DFT results

crystal & symmetry & system & method & remark & maximum zone-center phonon frequency (no LO-TO splitting) [cm⁻¹] & experiment \\
\hline
Rh4CoAl5 & No. 123 & - & SevenNet-0 (machine-learned potential) & without LO-TO splitting & 372 & - \\
ZrVFe2Ir2Ga2 & No. 115 & - & MACE-MPA-0 (machine-learned potential) & without LO-TO splitting & 215 & - \\
FeSbP & No. 31 & - & SevenNet-l3i5 (machine-learned potential) & without LO-TO splitting & 406 & - \\
Ge2CdBi2 & No. 139 & - & PET-OMAD-S (machine-learned potential) & without LO-TO splitting & 180 & - \\
ScRuC2 & No. 129 & - & PET-OMat-S (machine-learned potential) & without LO-TO splitting & 1218 & - \\
Fe3PdPtNi7 & No. 47 & - & GGA-PBEsol & without LO-TO splitting & 275 & - \\
tetragonal CsO2 & I4/mmm & -1.2% biaxial strain in the (001) plane & optB88-vdW & without LO-TO splitting & 1110 & unstrained CsO2 (I4/mmm): highest zone-centre phonon = 1134 cm⁻¹ (powder, 295 K, Raman) \\
NbWMoTe6 & No. 156 & - & rVV10 & without LO-TO splitting & 260 & - \\
BaRu2BiP & I4mm & - & HSE12s & without LO-TO splitting & 373 & - \\
NbIr2 & No. 63 & - & SevenNet-0 (machine-learned potential) & doubtful: it relaxed to a cell whose proportions differ from the given one's by over 8%; without LO-TO splitting & 203 & - \\
Tl2NbSCl5 & I4mm & - & PET-MAD-S 1.6 (machine-learned potential) & without LO-TO splitting & 471 & - \\
MgK2SiSe4 & I-42m & - & GGA-PBEsol & without LO-TO splitting & 432 & - \\
LuCr2AlO6 & No. 146 & - & MACE-MPA-0+D3(BJ) (machine-learned potential) & without LO-TO splitting & 723 & - \\
Cu2Sn3GeTe6 & No. 12 & - & PET-OMAD-S (machine-learned potential) & without LO-TO splitting & 152 & - \\
CaSnC2O6 & No. 148 & - & SevenNet-l3i5 (machine-learned potential) & without LO-TO splitting & 1360 & - \\
TaPt & No. 221 & - & GGA-PBEsol & without LO-TO splitting & 39 & - \\